{"compound": "CoFe", "space_group": "R-3m, rhombohedral", "measured": "CoFe (Pm-3m): volume 11.66 Å³/atom (diffraction)", "method": "EAM (force field)", "volume [Å3/atom]": 11}
{"compound": "AuPbAs", "space_group": "P3m1, trigonal", "method": "PET-OMAD-S (machine-learned potential)", "remark": "without LO-TO splitting", "top zone-centre optical mode [1/cm]": 160}